First-principles data

Crystal; Symmetry; Case; Theory; Remark; Result; experimental value
TiTaSe2Te2; P-6m2; -; rev-vdW-DF2; -; "ρ 7.272 g/cc; ⟨dNN⟩ 2.695 Å; cell parameter a 3.537 Å; length of lattice vector c 13.53 Å; average nearest-neighbor distance at the 6-coordinate Ti site 2.764 Å"; -
Cd3F2Br2Cl2; Fmmm; +0.5% uniaxial strain along [001]; HSE06@PBE; -; calculated direct band gap 3.336 eV; -
SnGeSb2Te5; Cm; -; DFT (LDA); -; enthalpy of formation -0.07 eV/atom; -
NaCoZr2F11; C2/m; -1% uniaxial strain along [010]; DFT (PBEsol); -; total magnetic moment per atom 0.20 μB per atom; -
HfMoCSi; R3m; -; DFT (PBEsol); -; mean atomic volume 14.0 Å^3/atom; -
TiWO5; Pmn2_1; -1% biaxial strain parallel to (010); PET-OMat-S (machine-learned potential); -; mean atomic volume 13.4 Å^3/atom; -
WNi; P4/mmm; -; DFT (PBEsol); -; mean atomic volume 13.0 Å^3/atom; -
CuPb3Se2Te2; Pm; -; DFT (r2SCAN); -; average nearest-neighbor distance at the 6-coordinate Cu site 2.998 Å; -
cubic lanthanum aluminate; Pm-3m; -1.5% uniaxial deformation along [110]; PET-OMAD-S (machine-learned potential); -; "strain energy per atom 2.699 meV/atom; uniaxial tensile stress (negative in compression) -5.447 GPa"; -
antiperovskite Na3OI; -; -; DFT (PBE); -; "ρ 3.309 g/cc; ⟨dNN⟩ 2.565 Å; cell parameter a 4.738 Å; average nearest-neighbor distance at the 12-coordinate I site 3.350 Å"; a = 4.689 Å (295 K, powder X-ray diffraction)
TiMoCoAl; Pmmm; -; PET-OMat-S (machine-learned potential); -; lowest zone-centre optic mode frequency (negative when imaginary) 104.0 cm^-1; -
ordered Sb2Se1.5Te1.5; -; ultrathin sheet, biaxially strained in plane by +4.5%; DFT (r2SCAN); -; electron effective mass 0.14 m₀; -
Cd2STe; R3m; -; MACE-MPA-0 (machine-learned potential); -; mean atomic volume 31.3 Å^3/atom; -
ZrNiSi4; R-3m; -; DFT (r2SCAN); doubtful: it includes the strain energy of another functional's geometry; enthalpy of formation -0.40 eV/atom; -
GeSnO3; Pm-3m; -; PET-OMat-S (machine-learned potential); -; lowest zone-centre optic mode frequency (negative when imaginary) -234.1 cm^-1; -
tungsten trisulfide (WS3); P6/mmm; pressure: 2 GPa; DFT (r2SCAN); -; average DOS within approximately ±0.4 eV of the Fermi level 0.465 states/eV per atom; -